DFT results

Formula	Symmetry	System	Functional	Remark	Result	measured
triclinic Hf₂N₂O	No. 1	(113̄) surface	HSE06, as a correction to r²SCAN+rVV10	-	E_vac − E_VBM (HSE06) 6.12 eV; electron affinity χ of the lowest-energy surface calculated with HSE06 3.06 eV	-
double perovskite AlCa₂NbO₆	-	(001) surface	HSE06, as a correction to r²SCAN+rVV10	edges about 2.0 eV deeper on a face of like energy	E_vac − E_VBM (HSE06) 6.45 eV; depth of the HSE06 conduction band minimum below the vacuum level 1.33 eV	-
Aurivillius-phase SrBi2Ta2O9	Cmc21	(100) surface	HSE06, as a correction to r²SCAN+rVV10	-	E_vac − E_VBM (HSE06) 8.59 eV; depth of the HSE06 conduction band minimum below the vacuum level 4.81 eV	SrBi2Ta2O9 (Cmc21): electron affinity = 3.4 eV (film, XPS)
tetragonal mercury beryllium selenide (Hg₃BeSe₄)	No. 121	(001) surface	HSE06, as a correction to r²SCAN+rVV10	-	E_vac − E_VBM (HSE06) 5.59 eV; electron affinity χ of the lowest-energy surface calculated with HSE06 4.79 eV	-
orthorhombic calcium bismuth vanadium oxide (Ca₂BiVO₆)	No. 36	(010) surface	HSE06, as a correction to r²SCAN+rVV10	-	E_vac − E_VBM (HSE06) 7.34 eV; depth of the HSE06 conduction band minimum below the vacuum level 3.23 eV	-
orthorhombic potassium molybdenum fluoride (K₂MoF₅)	No. 62	(001) surface	HSE06, as a correction to r²SCAN+rVV10	the crystal distorts in a learned potential	E_vac − E_VBM (HSE06) 4.31 eV; electron affinity χ of the lowest-energy surface calculated with HSE06 -0.20 eV	-
olivine-type Cd₂GeO₄	No. 62	(100) surface	HSE06, as a correction to r²SCAN	-	E_vac − E_VBM (HSE06) 6.88 eV; depth of the HSE06 conduction band minimum below the vacuum level 4.07 eV	-
CuPN2	I-42d	(102) surface	HSE06, as a correction to r²SCAN+rVV10	a learned potential puts a cut that couldn't be used 0.13 J/m² lower	E_vac − E_VBM (HSE06) 5.97 eV; electron affinity χ of the lowest-energy surface calculated with HSE06 2.72 eV	-
monoclinic magnesium mercury telluride (Mg₂HgTe₃)	No. 9	(010) surface, atoms: as cut	HSE06, as a correction to r²SCAN+rVV10	-	E_vac − E_VBM (HSE06) 5.45 eV; depth of the HSE06 conduction band minimum below the vacuum level 3.38 eV	-
rhombohedral BiGeTe₃	No. 148	(0001) surface, against: InP	HSE06, as a correction to r²SCAN+rVV10	-	E_vac − E_VBM (HSE06) 5.12 eV; depth of the HSE06 conduction band minimum below the vacuum level 4.29 eV	-
orthorhombic calcium vanadium nitride (Ca₃VN₃)	No. 63	(010) surface	HSE06, as a correction to r²SCAN	-	E_vac − E_VBM (HSE06) 2.72 eV; depth of the HSE06 conduction band minimum below the vacuum level 0.84 eV	-
chalcopyrite CdSiAs2	I-42d	(110) surface	HSE06, as a correction to r²SCAN+rVV10	-	E_vac − E_VBM (HSE06) 5.31 eV; depth of the HSE06 conduction band minimum below the vacuum level 3.79 eV	CdSiAs2 (chalcopyrite, I-42d): electron affinity = 3.85 eV
tetragonal Be₂SeTe	No. 122	(110) surface	HSE06, as a correction to r²SCAN+rVV10	-	E_vac − E_VBM (HSE06) 5.93 eV; electron affinity χ of the lowest-energy surface calculated with HSE06 3.11 eV	-
Li2ZnGeO4	Pc	(010) surface	HSE06, as a correction to r²SCAN+rVV10	-	E_vac − E_VBM (HSE06) 7.59 eV; depth of the HSE06 conduction band minimum below the vacuum level 2.51 eV	-
CdIn2F4	I4/mmm	(001) surface	HSE06, as a correction to r²SCAN+rVV10	-	E_vac − E_VBM (HSE06) 4.62 eV; depth of the HSE06 conduction band minimum below the vacuum level 3.46 eV	-
trigonal potassium gallium vanadium oxide (K₃GaV₂O₈)	No. 164	(0001) surface	HSE06, as a correction to r²SCAN+rVV10	about 0.5 eV more on a face of like energy; the crystal distorts in a learned potential	E_vac − E_VBM (HSE06) 6.99 eV; electron affinity χ of the lowest-energy surface calculated with HSE06 2.01 eV	-
cubic iron titanium silicide (Fe₂TiSi)	No. 225	(110) surface	HSE06, as a correction to r²SCAN+rVV10	-	E_vac − E_VBM (HSE06) 4.66 eV; depth of the HSE06 conduction band minimum below the vacuum level 2.73 eV	-
rhombohedral HfLi₂O₆Te	No. 146	(112̄0) surface	HSE06, as a correction to r²SCAN+rVV10	a learned potential puts a cut that couldn't be used 0.18 J/m² lower	E_vac − E_VBM (HSE06) 8.97 eV; electron affinity χ of the lowest-energy surface calculated with HSE06 3.82 eV	-
wurtzite GaN	P63mc	(10-10) surface, against: CdTe	HSE06, as a correction to r²SCAN+rVV10	-	E_vac − E_VBM (HSE06) 6.39 eV; depth of the HSE06 conduction band minimum below the vacuum level 3.17 eV	electron affinity = 4.06 eV ((10-10) face, scanning tunnelling spectroscopy in vacuum); GaN (P63mc): ionisation energy = 7.5 eV (p-type; sum of electron affinity and band gap)
cubic Na₃SbSe₃	No. 198	(100) surface	HSE06, as a correction to r²SCAN+rVV10	about 0.6 eV more on a face of like energy	E_vac − E_VBM (HSE06) 5.17 eV; depth of the HSE06 conduction band minimum below the vacuum level 2.46 eV	-
cadmium telluride (CdTe)	-	(110) surface	HSE06, as a correction to r²SCAN+rVV10	-	E_vac − E_VBM (HSE06) 5.74 eV; depth of the HSE06 conduction band minimum below the vacuum level 4.16 eV	ionisation energy = 5.78 eV ((110) face, photothreshold); CdTe (zinc blende, F-43m): electron affinity = 4.3 eV
tetragonal Li₃PS₄	No. 121	(101) surface	HSE06, as a correction to r²SCAN+rVV10	about 1.1 eV more on a face of like energy	E_vac − E_VBM (HSE06) 6.61 eV; electron affinity χ of the lowest-energy surface calculated with HSE06 2.56 eV	-
rhombohedral cadmium aluminum bismuth telluride (CdAlBiTe)	No. 160	(112̄0) surface	HSE06, as a correction to r²SCAN+rVV10	-	E_vac − E_VBM (HSE06) 4.93 eV; depth of the HSE06 conduction band minimum below the vacuum level 4.05 eV	-
zinc selenide (ZnSe)	-	(110) surface	HSE06, as a correction to r²SCAN+rVV10	-	E_vac − E_VBM (HSE06) 6.28 eV; depth of the HSE06 conduction band minimum below the vacuum level 3.80 eV	ionisation energy = 6.82 eV ((110) face, photothreshold), electron affinity = 4.12 eV ((110) face, photoemission ionisation energy minus band gap)
trigonal Bi₂Ge₂Te₅	No. 164	(0001) surface	HSE06, as a correction to r²SCAN+rVV10	the crystal distorts in a learned potential	E_vac − E_VBM (HSE06) 4.63 eV; electron affinity χ of the lowest-energy surface calculated with HSE06 4.02 eV	-
tetragonal silver mercury gallium telluride (AgHg₂GaTe₄)	No. 121	(001) surface	HSE06, as a correction to r²SCAN+rVV10	-	E_vac − E_VBM (HSE06) 5.12 eV; electron affinity χ of the lowest-energy surface calculated with HSE06 4.50 eV	-
monoclinic lithium copper selenide (LiCuSe₂)	No. 14	(001) surface	HSE06, as a correction to r²SCAN+rVV10	-	E_vac − E_VBM (HSE06) 4.89 eV; electron affinity χ of the lowest-energy surface calculated with HSE06 3.55 eV	-
trigonal copper scandium sulfide (CuScS₂)	No. 156	(101̄2) surface	HSE06, as a correction to r²SCAN+rVV10	-	E_vac − E_VBM (HSE06) 5.53 eV; electron affinity χ of the lowest-energy surface calculated with HSE06 3.67 eV	-
CsTmHgS3	Cmcm	(010) surface, atoms: as cut	HSE06, as a correction to r²SCAN+rVV10	4f levels left out	E_vac − E_VBM (HSE06) 3.17 eV; depth of the HSE06 conduction band minimum below the vacuum level 0.11 eV	-
tetragonal CuGeInS₄	No. 82	(110) surface	HSE06, as a correction to r²SCAN+rVV10	about 0.5 eV more on a face of like energy; a learned potential puts a cut that couldn't be used 0.10 J/m² lower	E_vac − E_VBM (HSE06) 6.20 eV; electron affinity χ of the lowest-energy surface calculated with HSE06 3.70 eV	-
monoclinic AsIn₃Te₃	No. 8	(010) surface, atoms: as cut	HSE06, as a correction to r²SCAN+rVV10	-	E_vac − E_VBM (HSE06) 4.68 eV; depth of the HSE06 conduction band minimum below the vacuum level 4.23 eV	-
CdP2	Pna21	(010) surface	HSE06, as a correction to r²SCAN+rVV10	from the mean of two unlike faces	E_vac − E_VBM (HSE06) 5.63 eV; depth of the HSE06 conduction band minimum below the vacuum level 3.51 eV	-